| formula | symmetry | case | functional | result | experiment |
|---|---|---|---|---|---|
| MnP-type ZrTe | - | - | r2SCAN | lowest zone-center optical phonon frequency (negative if imaginary) 77.52 cm-1 | - |
| Ti2CN4 | P-3m1, trigonal | - | PET-OMAD-S (machine-learned potential) | lowest zone-center optical phonon frequency (negative if imaginary) 150.2 cm-1 | - |
| ZnSe | P3m1 | on the lattice of ZnS | r2SCAN | lowest zone-center optical phonon frequency (negative if imaginary) 22.49 cm-1; average ε_∞ 6.314; directionally averaged long-wavelength refractive index 2.513; optical anisotropy Δn (n_e − n_o) 0.013 | unstrained ZnSe (F-43m): electronic permittivity = 5.7, refractive index = 2.42 (mid-infrared) |
| Hf2ZrS3Se3 | P3m1, trigonal | - | rVV10 | lowest zone-center optical phonon frequency (negative if imaginary) 18.76 cm-1 | - |
| Cr7Ge | Pm-3, cubic | (001) biaxial strain, ε = -0.5% | r2SCAN | lowest zone-center optical phonon frequency (negative if imaginary) 161.8 cm-1 | - |
| MgWF6 | Fm-3m, cubic | - | r2SCAN | lowest zone-center optical phonon frequency (negative if imaginary) -29.11 cm-1 | - |
| TiPtGe | P63mc, hexagonal | - | PBEsol | lowest zone-center optical phonon frequency (negative if imaginary) 76.34 cm-1; phonon contribution to the basal-plane electrical resistivity at room temperature 48.98 uOhm cm; phonon-limited resistivity along the c axis at room temperature 92.03 uOhm cm; total EPC strength λ 0.312; electron MFP at room temperature 13.53 nm | TiPtGe (Pnma): resistivity = 1085 μΩ cm (polycrystal, 300 K, four-probe) |
| 2H-SiC | - | - | PBEsol | lowest zone-center optical phonon frequency (negative if imaginary) 253.4 cm-1; average lattice thermal conductivity at room temperature 492.4 W/m-K; in-plane (⊥ c) lattice thermal conductivity at room temperature 510.9 W/m-K; lattice thermal conductivity parallel to c (300 K) 455.4 W/m-K; average κ_L at room temperature (isotopically pure) 558.0 W/m-K | SiC (4H, P63mc): thermal conductivity = 345 W/(m K) (single crystal, along c, 300 K, semi-insulating); SiC (6H, P63mc): thermal conductivity = 4.9 W/(cm K) (293 K, doping 1e17 cm-3), thermal conductivity = 4.9 W/(cm K) (single crystal, in the basal plane, 300 K, n-type, N impurity 1e17 per cm3, longitudinal heat flow) |
| ordered Ge0.1Si0.9 | R3m, rhombohedral | - | GFN1-xTB (tight binding) | lowest zone-center optical phonon frequency (negative if imaginary) 60.64 cm-1 | - |
| TlScCdF6 | P312, trigonal | - | PBEsol | lowest zone-center optical phonon frequency (negative if imaginary) 50.01 cm-1; average ε_∞ 2.506; directionally averaged long-wavelength refractive index 1.583; optical anisotropy Δn (n_e − n_o) -0.036 | - |
| CuZnHgBO4 | I-4, tetragonal | - | PBEsol | lowest zone-center optical phonon frequency (negative if imaginary) -52.68 cm-1 | - |
| Nb11Os | Immm | at 3 GPa | MACE-MPA-0 (machine-learned potential) | lowest zone-center optical phonon frequency (negative if imaginary) 112.6 cm-1 | - |